Computed values

GGA-PBE run on delta′-NbN (space group P63/mmc, hexagonal), at p = 10 GPa finished: computed band gap = 0.00 eV [expt.: NbN (Fm-3m) at ambient pressure: band gap = 0 eV (a metal, no gap)]
DFT-LDA run on tetragonal CdPbS2 (space group P4/mmm, tetragonal), at p = 2 GPa finished: lowest zone-center optical phonon frequency (negative if imaginary) = 45.39 cm⁻¹
PET-OMat-S (machine-learned potential) run on Fe2Pt3Ni3 (space group P-4m2), -3% biaxial strain in the (001) plane finished: volume = 12.4 Å³/atom
GGA-PBE run on orthorhombic ordered GaP0.75As0.25 (space group Amm2, orthorhombic) finished: harmonic average of the effective mass of holes over crystal directions = 0.193 m_0
rev-vdW-DF2 run on WMoSe3Te, sheet, +1.5% uniaxial strain along a shortest lattice vector finished: computed band gap = 1.35 eV
GGA-PBE run on orthorhombic Nb3V2N5 (space group Amm2, orthorhombic), under biaxial strain of +2% in the (100) plane finished: computed band gap = 0.00 eV
GGA-PBEsol run on NbMoS3Se, 2D slab finished: lattice parameter a = 3.263 Å, unit-cell edge length b = 5.651 Å, average nearest-neighbor distance = 2.431 Å, distance between the outermost atomic planes = 3.259 Å, min. Mo–1NN distance = 2.399 Å, maximum first-shell bond length around molybdenum = 2.539 Å
DFT-LDA run on I-AuBr, +2% biaxial (110) strain at constant perpendicular cell length (remark: doubtful: it relaxed to a cell whose proportions differ from the given one's by over 8%) finished: strain energy = 4.687 meV per atom, average in-plane stress (tensile positive) = 1.389 GPa